Calculated properties

Calculations on the bismuth tungsten oxide BiW3O9 (No. 63) with r²SCAN yield a computed band gap of 0.00 eV.
Calculations on PmO(NO3) (No. 59) with HSE06 (remark: 4f levels left out) yield a computed band gap of 3.94 eV.
Calculations on calcium metaborate (CaB2O4) (No. 82) with r²SCAN yield a computed band gap of 7.56 eV.
Calculations on La6OsI10 (P-1) with HSE06 yield a computed band gap of 0.70 eV.
Calculations on silver(I) nitrite (AgNO2) (No. 44) with HSE06 yield a computed band gap of 2.88 eV.
With r²SCAN, we obtain for Mn2O(CN2) (P-6m2) a computed band gap of 1.91 eV.
Calculations on Rb2SiI6 (No. 128) with HSE06 yield a computed band gap of 1.12 eV.
With PBE, we obtain for argentic oxide (AgO) (No. 194) a computed band gap of 0.00 eV. When AgO (P21/c) is measured, the band gap is 1.1 eV (upper end of a quoted experimental range).
With r²SCAN+rVV10, we obtain for the rubidium cerium iodide Rb2CeI6 (No. 164) a computed band gap of 0.83 eV.
With optB86b-vdW, we obtain for the Li-Pd compound Li2Pd (No. 225) a computed band gap of 0.00 eV.
Calculations on sodium hexafluorostannate(IV) (Na2SnF6) (No. 136) with HSE06 yield a computed band gap of 7.67 eV.
Calculations on caesium silver bismuth bromide (Cs2AgBiBr6) (No. 63) with HSEsol yield a computed band gap of 1.43 eV. Experimentally, Cs2AgBiBr6 (double perovskite, Fm-3m) has a band gap of 1.9 eV.
With HSEsol, we obtain for the lithium copper sulfide LiCuS (No. 216) a computed band gap of 2.27 eV. Experiment gives LiCuS (phase not stated) an optical gap of 2.5 eV (assuming forbidden direct transition, sputtered film, optical transmission and reflection).
With r²SCANh, we obtain for aluminum monophosphide (AlP) (No. 61) a computed band gap of 2.88 eV. When AlP (cubic, F-43m) is measured, the band gap is 2.42 eV.
With HSE06, we obtain for ZnTaO2N (No. 9) a computed band gap of 3.87 eV.
Calculations on VIBr (Pna21) with r²SCAN yield a computed band gap of 1.69 eV.